Simulation summary

Hf2CO2 (I-4m2), P = 3 GPa / DFT (PBEsol) / calculated energy gap: 0.45 eV
HfZrPb2O6 (P4/mmm) / SevenNet-0 (machine-learned potential) / atomic volume: 14.6 Å³/atom
Ta2SiGe (Pmm2), uniaxial [010] strain of +1.5%, laterally clamped / PET-OMAD-S (machine-learned potential) / lowest optical phonon frequency at Γ (imaginary shown as negative): 121.6 cm^-1
MnRb2Te2 (Ibam), +1.5% [001]/[100] shear strain / DFT (PBEsol) (remark: doubtful) / m_e*: 4.99 mₑ
K3CsCl4 (Pm-3m), biaxially strained by -1.6% in the (001) plane / DFT (PBE) / energy relative to the unstrained structure: 2.621 meV per atom / mean in-plane stress (negative in compression): -0.666 GPa
LaPt2GeGa (Pmm2) / DFT (PBEsol) / calculated density: 11.71 g/cc / mean nearest-neighbour distance: 2.654 Å / unit-cell edge length a: 4.333 Å / unit-cell edge length b: 4.343 Å / c-axis length: 10.12 Å / d_avg (Ga site to first-shell neighbours): 2.527 Å
α-Sn2P2O7, biaxially strained by -1.5% in the (001) plane / DFT (LDA) / atomic volume: 14.0 Å³/atom; vs lab value: unstrained Sn2P2O7 (P-1): volume 15.01 Å³/atom (93 K, diffraction)
PdTa2S5, sheet, on the lattice of PdTa2Se5 / HSE03 / calculated smallest direct gap: 0.703 eV
GaInTl2Se4 (I-42m), under uniaxial strain of +4.5% in the [001] direction / HSE06@PBE / calculated energy gap: 1.33 eV
Ni2Pd3Co (Amm2) / EAM (force field) / lowest optical phonon frequency at Γ (imaginary shown as negative): 73.46 cm^-1
VTaN2 (P-6) / revTPSS / mean density of states in a window of roughly ±0.4 eV centred on E_F: 0.221 states/eV per atom
cubic Laves phase Al2La (Fd-3m) / DFT (PBE) / K_0: 67 GPa; vs lab value: bulk modulus 69 GPa
SnSiSSe3, freestanding sheet, at the lattice parameters of SnGeSSe3 / hybrid DFT (HSE06) (remark: doubtful) / electron affinity (EA): 5.59 eV
In6AlP4As3 (R3m) / PET-OMat-S (machine-learned potential) / lowest optical phonon frequency at Γ (imaginary shown as negative): 27.60 cm^-1
Al2PAs (P-4m2), at the lattice parameters of Ga2PAs / DFT (LDA) / calculated energy gap: 1.05 eV
Zn2PF (R-3m) / DFT (LDA) / calculated energy gap: 0.00 eV
CsCl-type ZnAu, P = 15 GPa / DFT (LDA) / mean density of states in a window of roughly ±0.2 eV centred on E_F: 0.226 states/eV per atom / average Fermi velocity: 14.72 10⁵ m/s / Drude plasma energy ħω_p averaged over directions: 10.05 eV / orientation-averaged ρλ product: 7.704 10⁻¹⁶ Ω m²
TaGaTe4 (P2/m) / PBE+D3(BJ) / mean density of states in a window of roughly ±0.4 eV centred on E_F: 0.521 states/eV per atom
GeSiP2 (Cm), +4.5% (010) biaxial strain, out-of-plane dimension fixed / DFT (PBEsol) / calculated energy gap: 0.00 eV
Si7C6Ge (Imm2) / DFT (PBE) / atomic volume: 11.6 Å³/atom
Ta2Mo2Co11Ni (Amm2) / DFT (PBEsol) / mean density of states in a window of roughly ±0.4 eV centred on E_F: 0.907 states/eV per atom / spin polarization P close to the Fermi level: -6.98 % / maximum spin magnetic moment on a single atom: 0.336 μB
Ni4Pt4CoFe3 (Pmm2) / EAM (force field) / atomic volume: 12.0 Å³/atom
Pt2Co3Mn3 (P4mm), under uniaxial strain of +2.4% in the [110] direction / DFT (LDA) (remark: not the ground state) / magnetization M: 1.96 μB per atom
Al2AsSb (R3m), -1% biaxial strain in the (11-20) plane / CHGNet 0.3.0 (machine-learned potential) / atomic volume: 26.1 Å³/atom